We ran r2SCAN+rVV10 on RbGe2SiP3 [No. 26] and found that its mean Bader charge (Rb) is 0.79 e, its mean Bader charge (Ge) is 0.44 e, its mean Bader charge (Si) is 1.35 e and its mean Bader charge (P) is -1.01 e. When CaGdCuTe3 [No. 63] is calculated with r2SCAN+rVV10, the electron density of states mass is 1.2 m_e, the effective density of conduction states at 300 K is 3.4e+19 per cm³, the distance to the next conduction band of its spin is 0.41 eV, the hole mass is 0.64 m_e, the hole density of states mass is 0.79 m_e and the effective density of valence states at 300 K is 1.8e+19 per cm³. We ran r2SCAN on Ta4Nb3Co6 [No. 166] and found that its field gradient Vzz (Co) is 1.77 ×10²¹ V/m², its field gradient's asymmetry (Co) is 0.44, its quadrupole coupling size (Co) is 18.0 MHz and its highest NQR line (Co) is 3.78 MHz. We ran r2SCAN on Sc5Hf [Amm2] and found that its electrons per atom (filled shells, Sc 3d) is 1.8, its band centre from the Fermi level (filled shells, Sc 3d) is -0.95 eV, its electrons per atom (filled shells, Hf 5d) is 3.2 and its band centre from the Fermi level (filled shells, Hf 5d) is -1.04 eV. We ran r2SCAN+rVV10 on RePCl9 [No. 2] and found that its energy above hull is 0.0 meV/atom, its cohesive energy is 3.04 eV/atom, its density is 3.27 g/cm³ and its formation energy with spin-orbit coupling is -0.907 eV/atom. When MgNiBi [P4/nmm] is calculated with r2SCAN, the mean interband ε2 from 800 to 2500 nm is 17. When CePt2In [No. 194] is calculated with r2SCAN, the site moments (Ce) is 0.81 μB. We ran r2SCAN shifted to the HSE06 gap on TbDyCu2O4 [No. 164] and found that its refractive index at 589 nm (across c) is 2.21 and its refractive index at 589 nm (along c) is 2.02. When Ba2OS [No. 36] is calculated with HSE06, the computed band gap is 3.28 eV. When Cu5ZnAl2 [No. 123] is calculated with r2SCAN, the daylight through a 10 nm film is 46 %, the width of hyperbolic range is 0.00 eV and the mean interband ε2 from 800 to 2500 nm is 3.6. When Sc2Ir4GaAl [P4/mmm] is calculated with r2SCAN, the interband ε2 (3 eV) is 9.4 and the interband ε2 (5 eV) is 17. When Eu2In [No. 62] is calculated with r2SCAN, the volume is 33.8 Å³ per atom. Experiment gives it a volume of 35.63 Å³/atom (diffraction). We ran r2SCAN on YAg6In6 [Immm] and found that its volume is 20.8 Å³ per atom. When Ca4MgGa [No. 15] is calculated with r2SCAN, the permittivity at 633 nm (ε1) is -8.9 and the permittivity at 633 nm (ε2) is 7.0. We ran r2SCAN on La4AlSn8 [No. 25] and found that its resistivity times mean free path along worst axis is 173 ×10⁻¹⁶ Ω m². When HfGa7 [No. 225] is calculated with r2SCAN, the elastic constant (C11) is 114 GPa, the elastic constant (C12) is 65.7 GPa and the elastic constant (C44) is 10.3 GPa. We ran r2SCAN on ScAu4Zn3 [No. 123] and found that its states at the Fermi level per eV per atom of its element (Sc 3d) is 0.85, its states at the Fermi level per eV per atom of its element (Au 5d) is 0.071 and its states at the Fermi level per eV per atom of its element (Zn 3d) is 0.005. We ran r2SCAN on ordered NaSe0.75S0.25 [No. 156] and found that its electron density of states mass is 0.41 m_e, its effective density of conduction states at 300 K is 6.6e+18 per cm³, its distance to the next conduction band is 1.52 eV, its hole mass is 1.9 m_e, its hole density of states mass is 4.2 m_e and its effective density of valence states at 300 K is 2.2e+20 per cm³. We ran r2SCAN on Zr6Fe2Al [Immm] and found that its states at the Fermi level per eV per atom of its element (Zr 4d) is 1.05, its states at the Fermi level per eV per atom of its element (Fe 3d) is 0.62 and its states at the Fermi level per eV per atom of its element (Al 3p) is 0.34. We ran r2SCAN+rVV10 on Cs2TcCl2F4 [C2/m] and found that its formation energy is -2.49 eV per atom. When C7H7N3O3 [No. 31] is calculated with r2SCAN+rVV10, the computed least direct gap is 2.07 eV. We ran r2SCAN+U on K2CrCl3F [Immm] and found that its computed band gap is 1.12 eV. When Li3Sc3SnGe2 [P-62m] is calculated with r2SCAN, the mean Bader basin volume (Li) is 3.4 Å³, the mean Bader basin volume (Sc) is 12.9 Å³, the mean Bader basin volume (Sn) is 45.1 Å³ and the mean Bader basin volume (Ge) is 35.1 Å³. When HfNi14Ga [No. 123] is calculated with r2SCAN, the nearest neighbours (Ni–Ni) is 2.43 Å, the nearest neighbours (Hf–Ni) is 2.51 Å and the nearest neighbours (Ni–Ga) is 2.51 Å.